{"compound": "AlH4Na", "space_group": "Cmcm", "method": "RPA@r²SCAN", "ΔE_f [eV atom⁻¹]": -0.23, "experimental value": "AlH4Na (I41/a): formation enthalpy -27 kcal/mol (298 K)"}
{"compound": "LaSi2", "space_group": "I41/amd", "system": "lattice fixed to that of YSi2", "method": "DFT-HSE06", "calculated VBM–CBM gap [eV]": 0.00, "experimental value": "unstrained LaSi2 (tetragonal, I41/amd): band gap 0 eV (a metal, no gap)"}
{"compound": "YVO4", "space_group": "I41/amd", "method": "DFT-PBEsol", "bulk modulus K [GPa]": 138, "experimental value": "bulk modulus 130 GPa (powder, high-pressure X-ray diffraction in nitrogen)"}
{"compound": "SrAl2O4", "space_group": "Pnma", "method": "RS-DDH", "calculated lowest direct bandgap [eV]": 7.424, "experimental value": "SrAl2O4 (P21): band gap 6.5 eV"}
{"compound": "MgHf2Ir", "space_group": "Fm-3m", "method": "PET-OMAD-S (machine-learned potential)", "remark": "without LO-TO splitting", "maximum zone-center phonon frequency (no LO-TO splitting) [cm⁻¹]": 302}
{"compound": "Cu2LaP2Sr", "space_group": "P-3m1", "method": "DFT-PBEsol", "average volume per atom [Å3/atom]": 19.7}
{"compound": "Ti4PtZn", "space_group": "Cmmm", "method": "r²SCAN+SOC", "N(E) within ~0.2 eV of E_F [states/eV per atom]": 0.800}
{"compound": "BrF2Li", "space_group": "R-3m", "method": "DFT-r2SCAN", "average volume per atom [Å3/atom]": 15.0}
{"compound": "HfS5SeTi2", "space_group": "P3m1", "method": "HSE06+D3(BJ)", "remark": "doubtful", "calculated VBM–CBM gap [eV]": 0.29}
{"compound": "Zn2SiO4", "space_group": "P-3m1", "method": "rigid-ion Morse (force field)", "average volume per atom [Å3/atom]": 10.4, "experimental value": "Zn2SiO4 (R-3): volume 12.52 Å³/atom (diffraction)"}
{"compound": "CuLaS3Sn", "space_group": "P21/m", "method": "r²SCANh", "calculated VBM–CBM gap [eV]": 2.00}
{"compound": "ordered Ga0.5Al0.5N", "space_group": "Pmmn", "system": "sheared by +4.5% between the [010] and [001] axes", "method": "DFT-HSE06", "calculated lowest direct bandgap [eV]": 3.553}
{"compound": "C4Ta2TiV", "space_group": "P2/m", "method": "DFT-PBEsol", "N(E) within ~0.2 eV of E_F [states/eV per atom]": 0.402, "Hill shear modulus [GPa]": 225.3, "Young's modulus E in the Hill approximation [GPa]": 545.2, "VRH Poisson's ratio": 0.210, "longitudinal wave velocity of the polycrystalline aggregate [km s⁻¹]": 7.686, "isotropic aggregate V_S [km s⁻¹]": 4.657}
{"compound": "Au3CuSc2", "space_group": "P4mm", "method": "DFT-PBEsol", "calculated VBM–CBM gap [eV]": 0.00}
{"compound": "CaO4Ra3", "space_group": "Cmmm", "method": "PET-MAD-S 1.6+D3(BJ) (machine-learned potential)", "average volume per atom [Å3/atom]": 20.8}
{"compound": "LiCaZrAu", "space_group": "F-43m", "method": "PET-OMAD-S+D3(BJ) (machine-learned potential)", "bulk modulus K [GPa]": 77}